Calculated properties

When InGeSb in No. 160 is calculated with LDA (remark: doubtful: it includes the strain energy of another functional's geometry), the energy of formation is 0.12 eV per atom. When zinc-blende beryllium telluride (+2.4% axial strain in the [110] direction) is calculated with r2SCAN, the hole mass (harmonic mean over directions) is 0.291 m_e, the energy relative to the unstrained cell is 4.141 meV/atom and the uniaxial stress, positive in tension is 2.396 GPa. When Ag₃NbSe₃Te in No. 160 is calculated with PBEsol, the bulk modulus is 26 GPa. We ran SCAN on beryllium oxide in No. 136 ((100) plane strained biaxially by +1%) and found that its onset of strong absorption (10 per μm) is 8.703 eV, its reflectance at 589 nm is 6.343 %, its refractive index at 589 nm is 1.673, its extinction coefficient at 589 nm is 0.000, its refractive index at 193 nm is 1.803 and its extinction coefficient at 193 nm is 0.000. Experimentally, unstrained BeO (hexagonal, P63mc) has a refractive index of 1.72 (at 589 nm). We ran HSE06 on ZrTi₂MoZn₂ in No. 65 (+1.5% axial strain in the [001] direction) and found that its volume is 16.7 Å³ per atom. When InAlB₂P₄ in No. 156 is calculated with HSE06, the calculated smallest direct gap is 0.603 eV. We ran r2SCAN on Sc3GaAl4N8 in Cm (-2% biaxial strain in the (010) plane) and found that its mean electron mass is 0.35 electron masses. We ran SCAN on AlSiO₃ in No. 162 (uniaxial ε_[1-100] = +2%, ε⊥ = 0) and found that its hole mass (harmonic mean over directions) is 0.840 m_e. When Ca₂WInO₆ in No. 225 (at 2 GPa) is calculated with MACE-MPA-0 (machine-learned potential), the volume is 13.5 Å³ per atom. When C₇H₃F₂N in No. 11 (at 3 GPa) is calculated with PET-OMAD-S+D3(BJ) (machine-learned potential), the volume is 9.5 Å³ per atom. Measurements on C7H3F2N (P21/m) at ambient pressure find a volume of 11.80 Å³/atom (172 K, diffraction). When La₂MnIr₄As₃ in No. 115 is calculated with SevenNet-l3i5 (machine-learned potential) (remark: not the ground state), the bulk modulus is 129 GPa. We ran r2SCAN on PdCuIn₂ in No. 187 and found that its energy of formation is -0.12 eV per atom. We ran PBEsol on WTeO₆ in No. 65 and found that its calculated band gap is 1.06 eV. We ran AM05 on Be4FeSi in F-43m and found that its lowest optical phonon at the zone centre (negative if imaginary) is 277.2 cm⁻¹. When carbon disulfide in No. 136 ((001) plane strained biaxially by +0.75%) is calculated with LDA (remark: without LO-TO splitting), the top optical phonon is 1532 cm⁻¹. In the lab, unstrained CS2 (Cmce) shows a highest zone-centre phonon of 1530 cm⁻¹ (ATR infrared). We ran HSE06 on RbAlAsH in P63mc and found that its elastic constant C33 is 52.88 GPa, its elastic constant C44 is 21.93 GPa, its Poisson's ratio (Hill average) is 0.227, its longitudinal speed of sound in a polycrystal is 4.527 km/s, its transverse speed of sound in a polycrystal is 2.691 km/s and its elastic Debye temperature is 310.5 K. When LaPtPb₂Si in No. 107 (+1.2% axial strain in the [110] direction) is calculated with r2SCAN, the mean transverse strain is -0.403 %. When Ba2FeIr4Ge3 in P-4m2 is calculated with r2SCAN, the volume is 19.8 Å³ per atom. When Ta₆VCrMn₈ in No. 139 is calculated with HSE06, the volume is 13.4 Å³ per atom. We ran EAM (force field) on CoPtCu₆ in No. 187 and found that its volume is 11.7 Å³ per atom. When Y₄SeO₂ in No. 166 ((11-20) plane strained biaxially by +0.5%) is calculated with v2-sregTM, the density of states within about 0.2 eV of the Fermi level is 0.479 states/eV per atom. We ran mTASK on PuGa₂ in No. 191 ((11-20) plane strained biaxially by +1.5%) and found that its density of states within about 0.2 eV of the Fermi level is 0.888 states/eV per atom, its mean Fermi velocity is 2.431 10⁵ m/s, its spin polarisation near the Fermi level is 62.15 % and its largest spin moment on one atom is 5.649 μB. We ran r2SCAN on CaBiPO₆ in No. 149 and found that its volume is 12.4 Å³ per atom. When TaNbC₂ in No. 187 (at 5 GPa) is calculated with optB88-vdW, the density of states within about 0.2 eV of the Fermi level is 0.394 states/eV per atom and the mean Fermi velocity is 4.482 10⁵ m/s. We ran rev-vdW-DF2 on B₂NP in No. 51 and found that its shear modulus (Hill average) is 62.81 GPa, its Young's modulus (Hill average) is 154.1 GPa and its Poisson's ratio (Hill average) is 0.227. We ran r2SCAN on MnCd7SeTe7 in Pmm2 and found that its volume is 34.0 Å³ per atom. We ran SevenNet-0+D3(BJ) (machine-learned potential) on rutile TiO2 in P42/mnm and found that its volume is 10.5 Å³ per atom. In the lab, it shows a volume of 10.39 Å³/atom (300 K, diffraction). We ran r2SCAN on Pt₃Pb₃STe₅ in No. 8 and found that its density of states within about 0.4 eV of the Fermi level is 0.315 states/eV per atom. When C16H28CuN2O2 in C2/c (-2.25% biaxial strain in the (100) plane, other dimensions held) is calculated with vdW-DF-cx, the largest spin moment on one atom is 0.497 μB. When Mg₂NaAlTe₄ in No. 121 is calculated with DD-r²SCANH, the calculated band gap is 3.71 eV. When Co₈Cu in No. 139 is calculated with PBEsol, the net moment is 1.41 μB per atom. We ran r2SCAN on Mo₂Co₃Al in No. 65 (lattice parameters set to Ti₂Co₃Al values) and found that its density of states within about 0.2 eV of the Fermi level is 1.079 states/eV per atom.